Calculated properties

- LiY2B6 (P2/m): r²SCAN energy of formation -0.50 eV/atom
- Cs3CuCl5 (C2/c): r2SCAN+rVV10 energy of formation -1.82 eV/atom
- K2BaBr6 (P4/mmm): r²SCAN energy of formation -1.66 eV/atom
- SrLa2Se4 (P2/m): HSEsol energy of formation -2.21 eV/atom
- Li2Fe3MoO6 (Cm): r2SCAN+U energy of formation -1.79 eV/atom
- LaNi4CuSb3 (Cmcm): r²SCAN energy of formation -0.40 eV/atom
- Sr6Sn2OF (Fm-3m): r²SCAN energy of formation -1.60 eV/atom
- orthorhombic SrZrO3 (Pnma): GGA-PBE energy of formation -3.29 eV/atom; vs experiment: formation enthalpy = -1767.3 kJ/mol (298 K)
- alpha-LiFeO2-type LiInO2: PBE0 energy of formation -1.79 eV/atom
- YCrB4 (Pbam): r²SCAN energy of formation -0.70 eV/atom
- LiNiO2 (C2/m): r2SCAN+U+rVV10 energy of formation -1.50 eV/atom; vs experiment: LiNiO2 (R-3m): formation enthalpy = -593.2 kJ/mol, or -1.537 eV/atom (powder, 298 K, high-temperature oxide melt drop solution calorimetry)
- KLaCrOsO6 (F-43m): r²SCAN energy of formation -2.28 eV/atom
- TaIr3 (P6_3/mmc), spin-unpolarized: GGA-PBE energy of formation -0.68 eV/atom
- Eu2PI2 (P-3m1): GGA-PBE energy of formation -1.47 eV/atom
- Ca3UN4 (I4/mmm): GGA-PBE energy of formation -1.27 eV/atom
- Ti6AlGe (P-6m2): r²SCAN energy of formation -0.36 eV/atom